Calculations on TiNb3Al4 (space group Pm) with DFT-HSE06 yield a mean atomic volume of 16.4 A^3/atom.
Calculations on V2W3CN4 (space group P3m1) with r2SCAN+rVV10 yield a mean atomic volume of 9.6 A^3/atom.
With r2SCAN+rVV10, we obtain for Ag2CdSnSe4 (space group Pm) a mean atomic volume of 27.7 A^3/atom.
Calculations on ScTaO4 (space group P21/c) with DFT-PBEsol yield a mean atomic volume of 11.8 A^3/atom.
With DFT-PBEsol, we obtain for BaHBrCl (space group Pm) (external pressure of 2 GPa) a mean atomic volume of 24.4 A^3/atom.
With PBEsol0, we obtain for HfSe2 (space group Pca21) a mean atomic volume of 22.2 A^3/atom.
With DFT-PBEsol, we obtain for LaPdPt4 (space group Cmmm) a mean atomic volume of 18.2 A^3/atom.
Calculations on YInSe2 (space group R3m) with DFT-HSE06 yield a mean atomic volume of 28.9 A^3/atom.
Calculations on YMgGa (space group P63mc) (external pressure of 4 GPa) with MS1 yield a mean atomic volume of 21.3 A^3/atom. Experiment gives YMgGa (P-62m) at ambient pressure a volume of 22.47 Å³/atom (293 K, diffraction).
Calculations on V6Mo3TiCr2 (space group Immm) with DFT-r2SCAN yield a mean atomic volume of 13.7 A^3/atom.
With WC, we obtain for LaPt3Zn2 (space group P6/mmm) a mean atomic volume of 17.7 A^3/atom.
Calculations on Zr6CSb (space group R-3) with MACE-MPA-0 (machine-learned potential) yield a mean atomic volume of 20.5 A^3/atom.
With PET-OMat-S (machine-learned potential), we obtain for ordered Mg0.4Cd0.6S (space group R3m) (external pressure of 2 GPa) a mean atomic volume of 24.1 A^3/atom.
Calculations on LaCdAsO (space group P4/nmm) with r2SCAN+rVV10 yield a mean atomic volume of 20.4 A^3/atom.
With MACE-MPA-0 (machine-learned potential), we obtain for TiMnRhGe (space group F-43m) (+1.6% biaxial strain parallel to (001)) a mean atomic volume of 13.9 A^3/atom.
With DFT-r2SCAN, we obtain for La2Pd2PBiO2 (space group P4mm) (external pressure of 10 GPa) a mean atomic volume of 17.9 A^3/atom.
Calculations on BaPbWO6 (space group P312) with CHGNet 0.3.0+D3(BJ) (machine-learned potential) yield a mean atomic volume of 16.5 A^3/atom.
With PET-OMat-S (machine-learned potential), we obtain for MgNaAgSnS4 (space group I-4) (+0.8% uniaxial strain along [001]) a mean atomic volume of 25.6 A^3/atom.
Calculations on ordered Ge0.125Si0.875 (space group P3m1) (-0.5% biaxial strain parallel to (10-10)) with Tersoff (force field) yield a mean atomic volume of 20.2 A^3/atom.
Calculations on ordered Cs0.5Rb0.5Te (space group Pmc21) with DFT-r2SCAN yield a mean atomic volume of 43.4 A^3/atom.
Calculations on TaWNb2S8 (space group P3m1) with rVV10 yield a mean atomic volume of 19.8 A^3/atom.
Calculations on BaSnS3 (space group R-3c) with revTPSS yield a mean atomic volume of 25.4 A^3/atom.
With DFT-HSE06, we obtain for TiPtSi (space group P63mc) a mean atomic volume of 15.2 A^3/atom.
With DFT-r2SCAN, we obtain for L21 TiPd2In a mean atomic volume of 16.4 A^3/atom.
With PET-OMat-S (machine-learned potential), we obtain for chalcostibite CuSbS2 (space group Pnma) (+3.6% uniaxial strain along [100]) a mean atomic volume of 21.6 A^3/atom. Measurements on unstrained CuSbS2 (Pnma) find a volume of 20.70 Å³/atom (diffraction).
With r2SCAN+D3(BJ), we obtain for ordered ZrPtSe3.5Te0.5 (space group P3m1) (+0.5% axial strain in the [1-100] direction) a mean atomic volume of 24.0 A^3/atom.
With r2SCAN+SOC, we obtain for Zn3CdBi2P2N8 (space group P1) a mean atomic volume of 12.8 A^3/atom.
Calculations on Zr2TiPd3Zn6 (space group Imm2) with DFT-HSE06 yield a mean atomic volume of 15.7 A^3/atom.
With DFT-HSE06, we obtain for ordered In0.5Ga0.5P0.5Sb0.5 (space group Pmm2) (-1.5% axial strain in the [100] direction) a mean atomic volume of 26.9 A^3/atom.
With PET-OMat-S+D3(BJ) (machine-learned potential), we obtain for Mg2Sb3As (space group C2) (remark: doubtful: it relaxed to a cell whose proportions differ from the given one's by over 8%) a mean atomic volume of 27.3 A^3/atom.
With DFT-PBEsol, we obtain for TaRhCoZn (space group I-4m2) (external pressure of 20 GPa) a mean atomic volume of 12.5 A^3/atom.
Calculations on wurtzite BeTe (space group P63mc) with GFN1-xTB (tight binding) yield a mean atomic volume of 21.4 A^3/atom.